Simulation summary

We ran DFT-PBEsol on Ti replacing Ta (TiTa) in TaW2N3 (R32) (biaxial ε_∥ = +2% on (0001), doping level 1/4) and found that its lattice constant a is 5.082 Å, its lattice constant c is 8.429 Å, its mean distance from the doped site to its 6 nearest neighbours is 2.187 Å and its change in volume per atom is -0.731 %.
When Cl replacing O (ClO) in In2CO (P3m1) (1 in every 9 substituted) is calculated with DFT-PBE, the lattice constant a is 3.739 Å, the lattice constant c is 5.847 Å, the mean distance from the doped site to its 4 nearest neighbours is 2.723 Å and the change in volume per atom is 3.720 %.
We ran DFT-PBEsol on In4BAs2Sb3 (Cm) and found that its lattice constant a is 7.446 Å, its lattice constant b is 4.300 Å and its lattice constant c is 18.03 Å.
We ran DFT-r2SCAN on NbWAlC (P63mc) and found that its lattice constant a is 3.050 Å and its lattice constant c is 13.71 Å.
We ran DFT-r2SCAN on Ta substituting for Ti in TiNbGe2 (Cmmm) (25% Ta) and found that its lattice constant a is 3.631 Å, its lattice constant b is 4.775 Å, its lattice constant c is 7.612 Å, its mean distance from the doped site to its 4 nearest neighbours is 2.629 Å and its change in volume per atom is 0.559 %.
When Au2In3Sb (R3m) is calculated with DFT-PBEsol, the lattice constant a is 4.647 Å and the lattice constant c is 23.02 Å.
We ran DFT-PBEsol on Mg5ZnO6 (P31m) and found that its lattice constant a is 5.680 Å, its lattice constant c is 5.091 Å, its density is 3.302 g/cm³, its mean distance to the nearest neighbour is 1.971 Å and its mean distance from Mg to its 4 nearest neighbours is 1.975 Å.
We ran DFT-r2SCAN on Br substituting for Te (10-fold site) in In4PbTe3 (I4/mcm) (16.7% Br) and found that its lattice constant a is 8.863 Å, its lattice constant c is 12.76 Å, its mean distance from the doped site to its 10 nearest neighbours is 3.527 Å and its change in volume per atom is -0.272 %.
We ran DFT-PBE on rock-salt zirconium(III) nitride (Fm-3m) and found that its lattice constant a is 4.596 Å, its density is 7.199 g/cm³, its mean distance to the nearest neighbour is 2.298 Å and its shortest distance between two atoms is 2.298 Å. In the lab, it shows a = 4.567 Å (NaCl type) and a density of 7.349 g/cm³ (NaCl type, X-ray density).
We ran DFT-r2SCAN on MoPt2Si3 (Pmc21) and found that its lattice constant a is 3.493 Å, its lattice constant b is 9.205 Å and its lattice constant c is 5.500 Å. When it is measured, a = 3.484, b = 9.151, c = 5.482 Å (293 K, diffraction, on the paper's own axes).
We ran DFT-r2SCAN on Bi replacing Zr (BiZr) in Ba2ZrSnO6 (P4/mmm) (1 in every 4 substituted) and found that its lattice constant a is 4.204 Å, its lattice constant c is 8.357 Å, its mean distance from the doped site to its 6 nearest neighbours is 2.177 Å and its change in volume per atom is 1.744 %.
When manganese disulphide (P-1) is calculated with r2SCAN+D3(BJ), the lattice constant a is 6.053 Å, the lattice constant b is 6.158 Å, the lattice constant c is 6.191 Å, the density is 4.125 g/cm³, the mean distance to the nearest neighbour is 2.203 Å and the mean spacing of the layers is 5.890 Å. Experiment gives MnS2 (hauerite, Pa-3) a density of 3.5 g/cm³ (specific gravity of mineral).
We ran DFT-PBEsol on B replacing Ge (BGe) (site 2 of 2) in GeSiO4 (Pmmm) (1 in every 6 substituted) and found that its lattice constant a is 2.747 Å, its lattice constant b is 6.147 Å, its lattice constant c is 6.111 Å, its mean distance from the doped site to its 6 nearest neighbours is 1.958 Å and its change in volume per atom is -0.510 %.
When LiMn2Se4 (I41/amd) is calculated with DFT-PBE, the lattice constant a is 7.478 Å and the lattice constant c is 10.58 Å.
When TiSi2C3 (P3m1) is calculated with DFT-PBEsol, the lattice constant a is 3.146 Å and the lattice constant c is 15.63 Å.
When BaCaZr2O6 (P4/mmm) is calculated with DFT-r2SCAN, the lattice constant a is 4.160 Å, the lattice constant c is 8.316 Å, the density is 5.258 g/cm³, the mean distance to the nearest neighbour is 2.237 Å and the mean distance from Ca to its 12 nearest neighbours is 2.900 Å.
We ran PBE+D3(BJ) on Hf2SSe3 (P3m1) and found that its lattice constant a is 3.692 Å and its lattice constant c is 12.02 Å.
When Cl replacing Te (ClTe) (site 1 of 7) in Mo4STe7 (P3m1) (14.3% Cl doping) is calculated with rev-vdW-DF2, the lattice constant a is 3.443 Å, the lattice constant c is 27.55 Å, the mean distance from the doped site to its 3 nearest neighbours is 2.613 Å and the change in volume per atom is -2.959 %.
When Mg replacing Sb (MgSb) in antimony selenide iodide (Pnma) (12.5% Mg doping) is calculated with PBE+D3(BJ), the lattice constant a is 8.694 Å, the lattice constant b is 4.048 Å, the lattice constant c is 10.43 Å, the mean distance from the doped site to its 5 nearest neighbours is 2.768 Å and the change in volume per atom is -0.415 %.
We ran PBE+D3(BJ) on As replacing S (AsS) (site 2 of 3) in Hf4S7Se (P3m1) (1 in every 21 substituted) and found that its lattice constant a is 7.241 Å, its lattice constant c is 5.775 Å, its mean distance from the doped site to its 3 nearest neighbours is 2.642 Å and its change in volume per atom is -0.800 %.
When CoPd (Pmmn) is calculated with DFT-PBEsol, the lattice constant a is 2.640 Å, the lattice constant b is 3.546 Å, the lattice constant c is 5.420 Å, the density is 10.82 g/cm³, the mean distance to the nearest neighbour is 2.500 Å and the shortest distance between two atoms is 2.490 Å.
We ran DFT-PBE on LiF2H (R-3m) and found that its lattice constant a is 3.042 Å and its lattice constant c is 13.26 Å. In the lab, it shows a = 3.003, c = 13.186 Å (CsCl2I type).
When Al substituting for Si (site 2 of 3) in Sn3Si3N8 (Pm) (1 in 6) is calculated with DFT-r2SCAN, the lattice constant a is 8.226 Å, the lattice constant b is 3.160 Å, the lattice constant c is 8.361 Å, the mean distance from the doped site to its 4 nearest neighbours is 1.905 Å and the change in volume per atom is 1.901 %.
We ran DFT-r2SCAN on Hg replacing Au (HgAu) (next to 1 Au, 4 Cu and 5 In) in Au3CuIn2 (P4mm) (1 in every 12 substituted) and found that its lattice constant a is 3.638 Å, its lattice constant c is 8.444 Å, its mean distance from the doped site to its 10 nearest neighbours is 2.947 Å and its change in volume per atom is 1.885 %.
We ran DFT-PBEsol on cobalt metal (Fm-3m) and found that its lattice constant a is 3.469 Å, its density is 9.380 g/cm³, its mean distance to the nearest neighbour is 2.453 Å and its shortest distance between two atoms is 2.453 Å. As measured, Co (Fm-3m) has a = 3.544 Å (αCo (fcc)) and a density of 8.8 g/cm³ (fcc, 298 K).
When WNb2 (P-3m1) (under +1% of biaxial strain in the (0001) plane ({111} on the underlying cubic axes)) is calculated with DFT-PBE, the lattice constant a is 4.647 Å and the lattice constant c is 2.784 Å.
We ran DFT-PBEsol on Zn replacing Co (ZnCo) in HfCoNiSi2 (C2/m) (1 in every 6 substituted) and found that its lattice constant a is 10.38 Å, its lattice constant b is 3.695 Å, its lattice constant c is 7.393 Å, its mean distance from the doped site to its 4 nearest neighbours is 2.341 Å and its change in volume per atom is 1.131 %.
We ran DFT-PBE on Bi replacing Si (BiSi) (4-fold site) in Ge3Si3N8 (R-3m) (1 in every 6 substituted) and found that its lattice constant a is 5.828 Å, its lattice constant c is 14.33 Å, its mean distance from the doped site to its 4 nearest neighbours is 2.123 Å and its change in volume per atom is 7.557 %.
We ran DFT-r2SCAN on Ge substituting for Ga (site 2 of 2) in In2Ga2P3As (R3m) (1 in 8) and found that its lattice constant a is 4.071 Å, its lattice constant c is 39.74 Å, its mean distance from the doped site to its 4 nearest neighbours is 2.450 Å and its change in volume per atom is 0.796 %.
We ran DFT-PBE on Sn substituting for In (site 2 of 2) in InGaP2 (R3m) (under -1% of biaxial strain in the (0001) plane ({111} on the underlying cubic axes), 1 in 8) and found that its lattice constant a is 4.012 Å, its lattice constant c is 40.24 Å, its mean distance from the doped site to its 4 nearest neighbours is 2.556 Å and its change in volume per atom is 0.480 %.
We ran DFT-PBE on TaNbRu2 (P4/mmm) and found that its lattice constant a is 3.061 Å, its lattice constant c is 6.866 Å, its density is 12.29 g/cm³, its mean distance to the nearest neighbour is 2.725 Å and its shortest distance between two atoms is 2.686 Å.
We ran DFT-PBEsol on Pb3STe2 (I4/mmm) and found that its lattice constant a is 4.451 Å, its lattice constant c is 18.76 Å, its density is 8.123 g/cm³, its mean distance to the nearest neighbour is 3.036 Å and its shortest distance between two atoms is 2.917 Å.